| compound | space group | case | theory | remark | result | lab value |
|---|---|---|---|---|---|---|
| Al7As4Sb3 | R3m | - | LDA | - | calculated band gap 0.74 eV | Al7As4Sb3 (alloy, F-43m): band gap 1.64 eV (film, photocurrent spectrum) |
| orthorhombic VW | Cmmm | +1% isotropic strain within the (001) plane | r2SCAN | - | calculated band gap 0.00 eV | - |
| tetragonal B2PN | P-4m2 | - | MACE-MPA-0 (machine-learned potential) | doubtful: it relaxed to a cell whose proportions differ from the given one's by over 8% | lowest Γ-point phonon frequency excluding acoustic modes (imaginary reported as negative) 313.3 cm^-1 | - |
| monoclinic Ti3NiSi4 | Pm | - | PBEsol | - | unit-cell edge length a 4.940 Å; cell parameter along the b axis 3.869 Å; lattice parameter c 5.905 Å; ρ 4.751 g/cm³; nearest-neighbor distance averaged over all atoms 2.427 Å; angle between the a and c axes of the conventional cell 103.1 deg | - |
| tetragonal BiOBr | - | uniaxial [100] strain of +1.5% | GW (G₀W₀@LDA) | - | calculated band gap 3.18 eV | unstrained BiOBr (P4/nmm): band gap 2.7 eV |
| In2Te3 | - | sheet, on the lattice of Sb2Te3 | SCAN | doubtful | hole effective mass (harmonic mean over directions) 0.256 m_0 | - |
| half-Heusler MgCuSn | - | - | PET-OMat-S (machine-learned potential) | - | ΔEf -0.19 eV per atom | - |
| tetragonal BaCo2PAs | I4mm | - | SevenNet-0 (machine-learned potential) | - | ΔEf -0.78 eV per atom | - |
| orthorhombic NaLaZr2O6 | Amm2 | - | PBEsol | - | ΔEf -3.23 eV per atom | - |
| tetragonal Pb2TiSnO6 | P4/mmm | - | PBE0 | - | calculated band gap 3.78 eV | - |
| wurtzite CuI | - | - | r2SCAN+D3(BJ) | - | second-order elastic constant C33 92.68 GPa; second-order elastic constant C44 12.50 GPa; νH 0.353; speed of sound (longitudinal, polycrystalline) 3.391 km s⁻¹; transverse acoustic velocity vT in polycrystalline form 1.614 km s⁻¹; Debye temperature (elastic) 180.9 K | CuI (zincblende, F-43m): longitudinal speed of sound 2.797 km/s (single crystal, 300 K, Hill average of single-crystal constants, ultrasonic pulse), Debye temperature 181 K |
| cubic BaMgFeH6 | F-43m | - | PBEsol | - | ΔEf -0.32 eV per atom | - |
| La2Ti2O7 pyrochlore | - | uniaxial [110] strain of +1.5% | r2SCAN | - | average volume per atom 13.0 A^3/atom | unstrained La2Ti2O7 (P21): volume 12.65 Å³/atom (diffraction) |
| monoclinic W3MoSi8 | C2/m | - | optB88-vdW | - | mean density of states in a window of roughly ±0.4 eV centred on EF 0.133 states/eV per atom | - |
| orthorhombic HfWC2 | Imma | - | PBE | - | average volume per atom 11.3 A^3/atom | - |
| monoclinic Ta2NbCN2 | Cm | Cm atomic arrangement with 44% mixed pairs | PBE | - | ρ 11.61 g/cm³; nearest-neighbor distance averaged over all atoms 2.095 Å; unit-cell edge length a 10.52 Å; cell parameter along the b axis 5.878 Å; lattice parameter c 5.299 Å; angle between the a and c axes of the conventional cell 120.2 deg | - |
| beta-GaSe | - | - | PBE+D3(BJ) | - | calculated direct band gap 0.844 eV | smallest direct gap 1.97 eV (powder, diffuse reflectance) |
| monoclinic InTaS2Se2 | Pm | - | r2SCAN+rVV10 | doubtful: it includes the strain energy of another functional's geometry | ΔEf -0.81 eV per atom | - |
| trigonal In3NPAs | P3m1 | biaxially strained by +4.5% in the (0001) plane, cell otherwise fixed | r2SCAN+D3(BJ) | - | calculated band gap 0.00 eV | - |
| trigonal LuYbAl2O6 | P-3m1 | - | MACE-MPA-0 (machine-learned potential) | - | second-order elastic constant C44 80.45 GPa | - |
| cubic Cs3Bi | Fm-3m | at a pressure of 2 GPa | r2SCAN+D3(BJ)-ATM | without LO-TO splitting | highest phonon wavenumber at q = 0 (without LO–TO splitting) 80 cm^-1 | - |
| tetragonal CdSnO2 | P4mm | - | r2SCAN | - | calculated direct band gap 1.453 eV | - |
| trigonal CdZnTe2 | P3m1 | - | PBEsol | - | electron effective mass m* 0.06 m_0 | - |
| orthorhombic Ti5Nb | Pmmm | +2.4% isotropic strain within the (010) plane | PBE | - | average volume per atom 17.5 A^3/atom | - |
| rhombohedral FePd | R-3m | - | PBE | - | ΔEf 0.02 eV per atom | - |
| cubic In3GaBi4 | P-43m | - | LDA | - | ΔEf 0.05 eV per atom | - |
| orthorhombic Pb2SnSe4 | Ama2 | - | PBE | - | average volume per atom 31.0 A^3/atom | - |
| monoclinic InGaS3 | Cm | +1.5% isotropic strain within the (010) plane | LDA | - | unit-cell edge length a 15.77 Å; cell parameter along the b axis 3.687 Å; lattice parameter c 7.329 Å; ρ 4.476 g/cm³; nearest-neighbor distance averaged over all atoms 2.388 Å; min. S–1NN distance 2.295 Å | - |
| monoclinic SnWO5 | Cm | - | PBEsol | - | average volume per atom 12.7 A^3/atom | - |
| α-HScO2 | Pnma | - | rSCAN | - | calculated direct band gap 5.236 eV | - |
| rhombohedral CdInAlO4 | R3m | - | PBE | - | electron effective mass m* 0.23 m_0 | - |
| trigonal In3GaSe3S | P3m1 | biaxially strained by +2.4% in the (0001) plane, cell otherwise fixed | PET-OMat-S+D3(BJ) (machine-learned potential) | - | energy relative to the unstrained structure 8.795 meV atom⁻¹; average of the two in-plane principal stresses (tension taken as positive) 2.018 GPa | - |